Ru3Hf3As2P (P-6), +3% (11-20) biaxial strain, out-of-plane dimension fixed by PBEsol => DOS within ~0.2 eV of E_F 0.563 states/eV per atom, avg. in-plane stress (+ = tension) 12.80 GPa
Sn4ZnCdO10 (Amm2) by MACE-MPA-0 (machine-learned potential) => Hill shear modulus 44.28 GPa, Young's modulus (Voigt–Reuss–Hill average) 119.4 GPa, polycrystalline Poisson's ratio ν (Hill average) 0.348, polycrystalline longitudinal elastic wave velocity v_l 5.632 km s⁻¹, aggregate shear-wave velocity V_S 2.721 km s⁻¹, Debye temperature from elastic constants 376.9 K
CaIn2P2 (P63/mmc) by RPBE => m_h* (harmonic average over directions) 0.106 m0
CaZnCl4, sheet by PBEsol => minimum optical phonon frequency ω_min at the Γ point (imaginary modes negative) 69.75 cm-1
3C-SiC (F-43m), -0.5% biaxial strain in the (001) plane by Tersoff (force field) => volume per atom 10 Å³ per atom; vs lab value: unstrained SiC (F-43m): volume = 10.35 Å³/atom (diffraction)
ordered Cd0.2Zn0.8S (R3m) by SevenNet-l3i5+D3(BJ) (machine-learned potential) => minimum optical phonon frequency ω_min at the Γ point (imaginary modes negative) 35.97 cm-1
Cs2S3 (dicesium trisulfide) (Cmc2_1) by r2SCAN => m_h* (harmonic average over directions) 3.676 m0
HfZrSi2O8 (C222) by r2SCAN => calculated electronic band gap 4.1 eV